DFT results

SrSc1.5Tb0.5S4 (space group Pnma), random alloy by HSE06 (remark: 4f levels left out) → calculated energy band gap 2.41 eV
ZnV1.25Al0.75O4 (space group I41/a), random alloy by HSE06 → calculated energy band gap 2.88 eV
Nb2WS6 (niobium tungsten sulfide) (space group C2/m, monoclinic) by r2SCAN+rVV10 → calculated energy band gap 0.00 eV
Sc2S3 (scandium sulfide) (space group Fddd, orthorhombic) by r2SCAN → calculated energy band gap 1.38 eV [experimental value: band gap 2.53 eV (powder, diffuse reflection spectroscopy)]